Calculated properties

Task: estimate the PET-OMAD-S (machine-learned potential) result for Hf3Zr3C2N2 (Pm) (+1.6% biaxial strain in the (010) plane).
Answer: strain energy per atom 7.994 meV/atom and half-trace of the in-plane stress tensor (compression negative) 5.498 GPa

Task: estimate the PBE0 result for PbZnO2 (No. 129).
Answer: calculated min. direct gap 2.937 eV

Q: What does revPBE give for Fe2CoNiB2 (Fmm2) (remark: doubtful: it includes the strain energy of another functional's geometry)?
A: The ΔE_f is -0.24 eV per atom.

Q: What does LAK give for Pb2ZnO3 (No. 12)?
A: The calculated bandgap is 2.01 eV.

Task: estimate the DFT (PBE) result for HfTaC2 (No. 166).
Answer: unit-cell parameter a 3.220 angstrom, cell parameter along the c axis 15.84 angstrom, ρ_calc 13.43 g/cm^3 and mean nearest-neighbour (NN) spacing 2.265 angstrom
When Ta0.5Hf0.5C (alloy, rock salt, Fm-3m) is measured, the density is 13.6 g/cm³ (X-ray diffraction).

Task: estimate the DFT (PBE) result for rock-salt KBr (P = 2 GPa).
Answer: calculated min. direct gap 4.706 eV
As measured, KBr (Fm-3m) at ambient pressure has a band gap of 7.5 eV.

Task: estimate the DFT (PBE) result for HfZr3O8 (Amm2).
Answer: mean atomic volume 11.5 A^3/atom

Q: What does B3LYP give for LiCa2LuTi4O12 (No. 139) (P = 4 GPa)?
A: The calculated bandgap is 3.81 eV.

Task: estimate the DFT (PBEsol) result for LiC (No. 71) ((001) plane strained biaxially by +3%).
Answer: unit-cell parameter a 3.695 angstrom, lattice constant b 4.976 angstrom, cell parameter along the c axis 5.285 angstrom, ρ_calc 1.295 g/cm^3, mean nearest-neighbour (NN) spacing 1.754 angstrom and shortest Li nearest-neighbour distance 2.246 angstrom
When LiC (Immm) is measured, a = 3.656, b = 4.834, c = 5.442 Å (single crystal, powder X-ray diffraction, on the paper's own axes). When unstrained LiC (orthorhombic, Immm) is measured, the density is 1.3 g/cm³.

Task: estimate the PET-OMat-S (machine-learned potential) result for Li3Fe3PdO8 (No. 166).
Answer: bulk modulus K 100 GPa

Q: What does DFT (PBE) give for YScAl2O6 (No. 14)?
A: The calculated bandgap is 3.36 eV.

Task: estimate the PET-OMat-S (machine-learned potential) result for KCu2BN2 (No. 139).
Answer: mean atomic volume 12.2 A^3/atom

Q: What does PET-OMat-S (machine-learned potential) give for Ni2PCl (No. 115) ((110) plane strained biaxially by +1.6%)?
A: The mean atomic volume is 15.8 A^3/atom.

Q: What does DFT (PBE) give for Tl9Sb2AsS9 (No. 156) ((11-20) plane strained biaxially by +3%)?
A: The strain component in the direction normal to (11-20) is -1.684 %.

Task: estimate the r2SCAN meta-GGA result for AgScO2 (No. 141) (remark: doubtful: it includes the strain energy of another functional's geometry).
Answer: ΔE_f -2.27 eV per atom

Q: What does CHGNet 0.3.0 (machine-learned potential) give for ordered Sr0.5Ca0.5O (No. 166)?
A: The mean atomic volume is 15.9 A^3/atom.

Task: estimate the DFT (PBEsol) result for TaSi4C5 (No. 160) (remark: doubtful).
Answer: cell parameter along the c axis 39.36 angstrom

Q: What does DFT (PBE) give for Mn3CoSi4 (No. 146) ([0001] axis strained by -3%, remaining dimensions unchanged)?
A: The DOS within ~0.2 eV of E_F is 0.612 states/eV per atom, the spin polarisation near the Fermi level is -15.26 %, the largest atomic spin magnetic moment is 0.617 μB and the uniaxial normal stress (compression negative) is -12.81 GPa.

Task: estimate the PET-OMAD-S (machine-learned potential) result for BiSbTe3 (No. 71).
Answer: lowest zone-center optical phonon frequency (negative if imaginary) 13.26 cm⁻¹

Q: What does DFT (PBE) give for FeIrPt2 (No. 225)?
A: The DOS within ~0.2 eV of E_F is 1.225 states/eV per atom, the mean Fermi velocity ⟨v_F⟩ is 2.939 10⁵ m/s, the spin polarisation near the Fermi level is -6.82 % and the largest atomic spin magnetic moment is 3.095 μB.

Task: estimate the Stillinger-Weber (force field) result for Cd4Hg2SeS5 (No. 156) ((11-20) plane strained biaxially by +1.5%).
Answer: mean atomic volume 25.9 A^3/atom

Task: estimate the DFT-LDA result for Pb7S5Te2 (No. 12) (remark: doubtful: it includes the strain energy of another functional's geometry).
Answer: ΔE_f -0.50 eV per atom

Q: What does DFT-LDA give for hexagonal delafossite CuScO2?
A: The calculated bandgap is 2.31 eV.
As measured, CuScO2 (phase not stated) has an optical gap of 3.3 eV.

Task: estimate the DFT (PBEsol) result for CoAl5 (P4/mmm).
Answer: calculated bandgap 0.00 eV